Computed values

Task: estimate the PET-OMat-S (machine-learned potential) result for Co$_4$Fe$_2$AlGe (space group P4/nmm, no. 129).
Answer: formation energy -0.27 eV/atom

Q: What does DFT (PBEsol) give for IrCo$_3$ (space group P$\bar{6}$m2, no. 187)?
A: The a is 2.584 angstrom, the c is 7.991 angstrom, the density ρ is 13.26 g/cm³ and the mean nearest-neighbour (NN) spacing is 2.460 angstrom.

Q: What does DFT (PBEsol) give for KBiTi$_2$O$_6$ (space group P4/mmm, no. 123) (remark: doubtful)?
A: The hole eff. mass (directional harmonic avg.) is 1.517 m_e.

Q: What does mBJ give for ScInGa$_2$O$_6$ (space group P$\bar{3}$m1, no. 164)?
A: The average electron effective mass is 0.43 m_e.

Task: estimate the DFT (PBEsol) result for CoPt$_3$Ge$_2$Si$_2$ (space group Pm, no. 6).
Answer: DOS near E$_F$ (about ±0.2 eV) 0.292 states/eV per atom

Task: estimate the DFT (PBEsol) result for Ti2IrCu (space group P4/mmm).
Answer: cell volume per atom 14.2 Å^3/atom

Q: What does LDA (VWN) give for CoAg$_2$Al (space group P3m1, no. 156) (at 15 GPa)?
A: The magnetic moment per atom is 0.12 μB per atom.

Task: estimate the PET-OMat-S (machine-learned potential) result for Ba3SnTi2O9 (space group P4/mmm) (+0.8% uniaxial strain along [001]).
Answer: cell volume per atom 13.7 Å^3/atom

Task: estimate the DFT (PBE) result for Ba$_3$SrCo$_4$O$_{12}$ (space group Pm, no. 6) (moments aligned ferromagnetically).
Answer: computed band gap E$_g$ 0.00 eV

Task: estimate the RPBE+D3 result for Na$_2$BiSbO$_4$ (space group P1, no. 1) (remark: doubtful: it includes the strain energy of another functional's geometry).
Answer: formation energy -1.44 eV/atom

Q: What does DFT (PBEsol) give for Ca2CoO2Cl2 (space group I4/mmm)?
A: The formation energy is -2.10 eV/atom.

Q: What does DFT (PBE) give for tausonite (STO)?
A: The computed band gap E$_g$ is 1.88 eV.
Experimentally, it has a band gap of 3.2 eV (cubic perovskite).

Task: estimate the SCAN result for NbMo$_3$ (space group Cmmm, no. 65) (uniaxially strained by +2% along [010], zero transverse strain).
Answer: DOS near E$_F$ (about ±0.2 eV) 0.478 states/eV per atom and average Fermi velocity 7.352 10⁵ m/s

Q: What does DFT (PBE) give for wurtzite ZnO (space group P63mc)?
A: The cell volume per atom is 12.3 Å^3/atom.
In the lab, it shows a volume of 11.90 Å³/atom (293 K, diffraction).

Task: estimate the DFT (PBE) result for an ultrathin sheet of BiSbSe$_2$Te (+1% in-plane biaxial strain).
Answer: lowest zone-center optical phonon frequency (negative if imaginary) 42.94 1/cm

Q: What does PBE0@PBE give for InAl3O6 (space group R3)?
A: The computed lowest direct bandgap is 6.284 eV.

Q: What does DFT (PBE) give for TaNb$_3$P$_4$ (space group P3m1, no. 156)?
A: The density ρ is 6.175 g/cm³, the mean nearest-neighbour (NN) spacing is 2.417 angstrom, the a is 3.435 angstrom, the c is 15.36 angstrom and the average distance from the P site to its 4 nearest neighbors is 2.435 angstrom.

Task: estimate the DFT (PBEsol) result for Tl2Te5 (space group I4/m).
Answer: cell volume per atom 33.5 Å^3/atom

Task: estimate the DFT (PBE) result for a sheet of Pt3Te2 (+2% biaxial strain in its plane).
Answer: lowest zone-center optical phonon frequency (negative if imaginary) -44.94 1/cm

Q: What does DFT (r2SCAN) give for Hf$_3$ZrSe$_8$ (space group P$\bar{4}$2m, no. 111) (remark: doubtful)?
A: The hole eff. mass (directional harmonic avg.) is 0.587 m_e.

Task: estimate the PET-OMAD-S (machine-learned potential) result for Sr2ZrGeS6 (space group P-3m1) (at 4.5 GPa).
Answer: cell volume per atom 20.5 Å^3/atom

Q: What does DFT (PBE) give for tungsten(VI) oxide (space group P1, no. 1) (-2.25% (001) biaxial strain)?
A: The cell volume per atom is 16.1 Å^3/atom.
When unstrained WO3 (P21/c) is measured, the volume is 13.22 Å³/atom (diffraction).

Q: What does DFT (r2SCAN) give for LaScAl$_2$O$_6$ (space group P$\bar{3}$m1, no. 164)?
A: The average electron effective mass is 2.33 m_e.

Q: What does DFT-LDA give for TaWCo$_6$ (space group P$\bar{6}$m2, no. 187) (uniaxial strain ∥ [0001]: -2%)?
A: The DOS near E$_F$ (about ±0.2 eV) is 0.925 states/eV per atom.